With r2SCAN, we obtain for Au3NbZn2 [P4/mmm, No. 123] a lattice parameter a of 2.986 Å, a cell parameter along the c axis of 10.95 Å, a D_calc of 13.86 g/cm^3, an avg. NN distance r_NN of 2.769 Å and a mean nearest-neighbour (NN) distance of niobium for a coordination number of 12 of 2.916 Å.
In the lab, RuSn2 (I4/mcm) shows a = 6.389, c = 5.693 Å (diffraction). With r2SCAN, we obtain for RuSn2 [I4/mcm] a lattice parameter a of 6.388 Å, a cell parameter along the c axis of 5.771 Å, a D_calc of 9.548 g/cm^3, an avg. NN distance r_NN of 2.792 Å and a mean nearest-neighbour (NN) distance of tin for a coordination number of 15 of 3.230 Å.
With r2SCAN, we obtain for CuPZr4 [P4/mcc, No. 124] a lattice parameter a of 6.486 Å, a cell parameter along the c axis of 5.383 Å, a D_calc of 6.739 g/cm^3, an avg. NN distance r_NN of 2.741 Å and a mean nearest-neighbour (NN) distance of phosphorus for a coordination number of 10 of 2.751 Å.
Calculations on Hg2Mg4S2SeTe3 [Cm, No. 8] with HSE06 yield a lattice parameter a of 22.59 Å, a unit-cell parameter b of 4.366 Å, a cell parameter along the c axis of 7.552 Å, a D_calc of 4.844 g/cm^3, an avg. NN distance r_NN of 2.593 Å and a β (conventional cell) of 109.5 deg.
With HSE06, we obtain for GeSi3 [I-42d, No. 122] a lattice parameter a of 5.487 Å, a cell parameter along the c axis of 10.98 Å, a D_calc of 3.154 g/cm^3, an avg. NN distance r_NN of 2.365 Å and a mean nearest-neighbour (NN) distance of germanium for a coordination number of 4 of 2.400 Å.
As measured, SnTe (Fm-3m) has a = 6.313 Å (300 K) and a density of 6.445 g/cm³ (β, cubic). Calculations on rocksalt SnTe [Fm-3m, No. 225] with r2SCAN yield a lattice parameter a of 6.372 Å, a D_calc of 6.324 g/cm^3, an avg. NN distance r_NN of 3.186 Å and a mean nearest-neighbour (NN) distance of tin for a coordination number of 6 of 3.186 Å.
Calculations on AsBa4PSb2Sn2 [Pm, No. 6] (1:1 superlattice) with r2SCAN (remark: doubtful) yield a lattice parameter a of 7.685 Å and a cell parameter along the c axis of 11.49 Å.
With PBEsol, we obtain for Al2MnPd [P4/mmm, No. 123] a lattice parameter a of 2.825 Å, a cell parameter along the c axis of 6.696 Å, a D_calc of 6.693 g/cm^3, an avg. NN distance r_NN of 2.587 Å and a mean nearest-neighbour (NN) distance of palladium for a coordination number of 12 of 2.706 Å.
With r2SCAN, we obtain for RhZr2 [I4/mmm, No. 139] a lattice parameter a of 3.304 Å, a cell parameter along the c axis of 10.59 Å, a D_calc of 8.199 g/cm^3, an avg. NN distance r_NN of 2.851 Å and a mean nearest-neighbour (NN) distance of rhodium for a coordination number of 8 of 2.851 Å.
With r2SCAN, we obtain for Cu3P2Y [P-3m1, No. 164] a lattice parameter a of 3.954 Å, a cell parameter along the c axis of 6.595 Å, a D_calc of 6.351 g/cm^3, an avg. NN distance r_NN of 2.457 Å and a mean nearest-neighbour (NN) distance of phosphorus for a coordination number of 3 of 2.343 Å.
With r2SCAN, we obtain for K2NbCl2Br4 [C2/m] a lattice parameter a of 12.27 Å, a unit-cell parameter b of 7.435 Å, a cell parameter along the c axis of 7.547 Å, a D_calc of 3.424 g/cm^3, an avg. NN distance r_NN of 2.667 Å and a β (conventional cell) of 127.7 deg.
Calculations on an ultrathin sheet of In2O (bilayer, parallel stacking, In over O) with r2SCAN+D3(BJ) yield a lattice parameter a of 3.176 Å, an avg. NN distance r_NN of 2.412 Å, a vertical height h between the lowest and highest atoms of 9.934 Å and a vertical separation of the two layer centers of 6.801 Å.
Calculations on a sheet of Mn2SSe2 (two layers, turned 180°, Se over Se) with r2SCAN+rVV10 yield a lattice parameter a of 3.561 Å, an avg. NN distance r_NN of 2.504 Å, a vertical height h between the lowest and highest atoms of 15.42 Å and a vertical separation of the two layer centers of 9.521 Å.
With r2SCAN, we obtain for InO3Sb [R3c, No. 161] a lattice parameter a of 5.964 Å, a cell parameter along the c axis of 15.38 Å, a D_calc of 5.984 g/cm^3, an avg. NN distance r_NN of 2.020 Å and a mean nearest-neighbour (NN) distance of antimony for a coordination number of 3 of 2.000 Å.
Experimentally, Cr2B3 (Cmcm) has a = 3.018, b = 18.13, c = 2.951 Å (powder, X-ray diffraction, on the paper's own axes) and a density of 5.6 g/cm³ (theoretical density). With PBEsol, we obtain for Cr2B3 [Cmcm] a lattice parameter a of 2.894 Å, a unit-cell parameter b of 18.05 Å, a cell parameter along the c axis of 2.929 Å, a D_calc of 5.922 g/cm^3, an avg. NN distance r_NN of 1.900 Å and a mean nearest-neighbour (NN) distance of chromium for a coordination number of 7 of 2.183 Å.
With HSE06, we obtain for Ba2O6PbZr [C2/m, No. 12] a lattice parameter a of 10.34 Å, a unit-cell parameter b of 5.968 Å, a cell parameter along the c axis of 5.985 Å, a D_calc of 7.380 g/cm^3, an avg. NN distance r_NN of 2.229 Å and a β (conventional cell) of 125.4 deg.
As measured, TiPdSi (Pnma) has a = 6.324, b = 3.779, c = 7.394 Å (quoted from experiment, on the paper's own axes). Calculations on TiPdSi [Pnma] with r2SCAN yield a lattice parameter a of 6.338 Å, a unit-cell parameter b of 3.766 Å, a cell parameter along the c axis of 7.389 Å, a D_calc of 6.869 g/cm^3, an avg. NN distance r_NN of 2.482 Å and a mean nearest-neighbour (NN) distance of silicon for a coordination number of 9 of 2.576 Å.
Calculations on S2SeTeZn4 [I-4, No. 82] with HSE06 yield a lattice parameter a of 5.673 Å, a cell parameter along the c axis of 11.32 Å, a D_calc of 4.853 g/cm^3, an avg. NN distance r_NN of 2.410 Å and a mean nearest-neighbour (NN) distance of zinc for a coordination number of 4 of 2.459 Å.
With r2SCAN, we obtain for GaNbZr [P4/nmm, No. 129] a lattice parameter a of 3.859 Å, a cell parameter along the c axis of 7.617 Å, a D_calc of 7.433 g/cm^3, an avg. NN distance r_NN of 2.782 Å and a mean nearest-neighbour (NN) distance of gallium for a coordination number of 9 of 2.814 Å.
In experiments on Mg2N3P (Cmc21), a = 9.759, b = 5.635, c = 4.743 Å (diffraction, on the paper's own axes). Calculations on wurtzite-derived Mg2N3P with r2SCAN yield a lattice parameter a of 9.712 Å, a unit-cell parameter b of 5.645 Å, a cell parameter along the c axis of 4.692 Å, a D_calc of 3.140 g/cm^3, an avg. NN distance r_NN of 1.777 Å and a mean nearest-neighbour (NN) distance of magnesium for a coordination number of 4 of 2.098 Å.
Calculations on Sc4CoZnGa2 [R-3m] with PBEsol yield a lattice parameter a of 4.612 Å, a cell parameter along the c axis of 22.46 Å, a D_calc of 5.341 g/cm^3, an avg. NN distance r_NN of 2.760 Å and a mean nearest-neighbour (NN) distance of gallium for a coordination number of 14 of 3.007 Å.
In experiments on PbSe (Fm-3m), a = 6.12 Å (cF8) and the density is 8.1 g/cm³ (clausthalite, cubic, single crystal). Calculations on rock-salt PbSe [Fm-3m] with PBEsol yield a lattice parameter a of 6.102 Å, a D_calc of 8.364 g/cm^3, an avg. NN distance r_NN of 3.051 Å and a mean nearest-neighbour (NN) distance of selenium for a coordination number of 6 of 3.051 Å.
When Cu2GeSe3 (Cc) is measured, a = 6.77, b = 11.862, c = 6.771 Å (single crystal, 293 K, single-crystal X-ray diffraction, on the paper's own axes). When Cu2GeSe3 (monoclinic) is measured, the density is 5.622 g/cm³ (calculated from lattice parameters, X-ray). With PBEsol, we obtain for Cu2GeSe3 [Cc, No. 9] a lattice parameter a of 6.758 Å, a unit-cell parameter b of 11.76 Å, a cell parameter along the c axis of 6.807 Å, a D_calc of 5.679 g/cm^3, an avg. NN distance r_NN of 2.377 Å and a β (conventional cell) of 109.3 deg.
Calculations on NaSmTe2 [R-3m, No. 166] with PBEsol yield a lattice parameter a of 4.495 Å, a cell parameter along the c axis of 21.94 Å, a D_calc of 5.561 g/cm^3, an avg. NN distance r_NN of 3.149 Å and a mean nearest-neighbour (NN) distance of sodium for a coordination number of 6 of 3.229 Å.